{"compound": "LaIr2Ga2", "space_group": "No. 139", "method": "r2SCAN", "lattice constant a [angstrom]": 4.305, "unit cell dimension c [angstrom]": 10.16, "ρ_calc [g cm⁻³]": 11.69, "mean nearest-neighbor separation [angstrom]": 2.644}
{"compound": "rock salt GeS", "space_group": "No. 225", "method": "PBEsol0", "average volume per atom [Å³/atom]": 19, "lab value": "GeS (Pnma): volume 20.48 Å³/atom (diffraction)"}
{"compound": "KLi2BiS4", "space_group": "No. 121", "method": "AK13", "average electron effective mass [mₑ]": 1.32}
{"compound": "Be2Zn2S3Se", "space_group": "No. 6", "method": "AM05", "ΔEf [eV/atom]": -0.8}
{"compound": "Mg2Sc6Fe3Co", "space_group": "No. 107", "method": "r2SCAN", "ρ_calc [g cm⁻³]": 4.232, "mean nearest-neighbor separation [angstrom]": 2.731, "lattice constant a [angstrom]": 4.441, "unit cell dimension c [angstrom]": 21.68, "average nearest-neighbor distance around Co (CN = 8) [angstrom]": 2.694, "average nearest-neighbor distance around Fe (CN = 8) [angstrom]": 2.683}
{"compound": "MgCd3Zn2Se6", "space_group": "No. 156", "method": "DD-r2SCANH", "theoretical smallest valence-to-conduction band gap at the same k-point [eV]": 2.302}
{"compound": "ScAlN2", "space_group": "P4/mmm", "system": "+1.2% biaxial strain in the (001) plane", "method": "HSE06", "relative change in the (001) interplanar spacing [%]": -0.798}
{"compound": "AlSe", "space_group": "P63/mmc", "method": "LDA", "remark": "doubtful: it includes the strain energy of another functional's geometry", "relative energy E_rel (reference: R3m structure) [meV atom⁻¹]": 224.7}
{"compound": "NiAs-type PtSn", "system": "(0001)-plane biaxial strain: -0.75%", "method": "SG4", "average volume per atom [Å³/atom]": 20, "lab value": "unstrained PtSn (P63/mmc): volume 19.78 Å³/atom (diffraction)"}
{"compound": "LaPd2Ga", "space_group": "No. 166", "method": "PBEsol", "average volume per atom [Å³/atom]": 20}
{"compound": "zircon (ZrSiO4)", "method": "HSE06+BSE", "electron–hole binding energy of the lowest direct excitonic state [eV]": 0.903, "energy of the lowest optically active exciton [eV]": 5.810, "BSE refractive index at 589 nm": 2.039, "lab value": "refractive index 1.926 (zircon, at 589 nm, natural mineral)"}
{"compound": "AgYTe2", "space_group": "No. 160", "method": "PBEsol", "remark": "without LO-TO splitting", "highest Γ-point phonon frequency [cm-1]": 215}
{"compound": "Ca2Pt3Rh", "space_group": "No. 166", "method": "r2SCAN+SOC", "ΔEf [eV/atom]": -0.9}
{"compound": "Be2PdO4", "space_group": "No. 65", "method": "LDA", "average volume per atom [Å³/atom]": 8}
{"compound": "ordered W0.5Mo0.5Pt2", "space_group": "No. 123", "system": "ε_[001] = +2.4%, uniaxial", "method": "r2SCAN", "lowest zone-center optical phonon frequency (negative if imaginary) [cm-1]": 37.12}
{"compound": "K2ZrRuO6", "space_group": "No. 225", "method": "LDA", "remark": "doubtful: it includes the strain energy of another functional's geometry", "ΔEf [eV/atom]": -2.3}
{"compound": "SeTe2", "space_group": "No. 1", "system": "(001)-plane biaxial strain: -1%", "method": "HSE06+D3", "theoretical smallest valence-to-conduction band gap at the same k-point [eV]": 1.163, "E_strain [meV atom⁻¹]": 1.204, "average of the two in-plane principal stresses (tension taken as positive) [GPa]": -0.569}
{"compound": "ordered Mg0.5Zn0.5S", "space_group": "No. 31", "method": "r2SCAN", "theoretical energy gap [eV]": 3.2}
{"compound": "Mg2SeTe", "space_group": "P3m1", "method": "r2SCAN", "remark": "without LO-TO splitting", "highest Γ-point phonon frequency [cm-1]": 296}
{"compound": "VNbW2C2", "space_group": "Pm", "method": "SevenNet-0 (machine-learned potential)", "average volume per atom [Å³/atom]": 13}
{"compound": "La2YFe3Si6", "space_group": "No. 12", "method": "PET-OMat-S (machine-learned potential)", "ΔEf [eV/atom]": -0.6}
{"compound": "AgZn2InO4", "space_group": "No. 121", "method": "SevenNet-0+D3(BJ) (machine-learned potential)", "ΔEf [eV/atom]": -1.2}
{"compound": "MoSnS3Se", "space_group": "No. 12", "method": "r2SCAN", "ΔEf [eV/atom]": -0.5}
{"compound": "MgCuAl", "space_group": "No. 74", "system": "under 15 GPa pressure", "method": "HSE06", "remark": "without LO-TO splitting", "highest Γ-point phonon frequency [cm-1]": 526}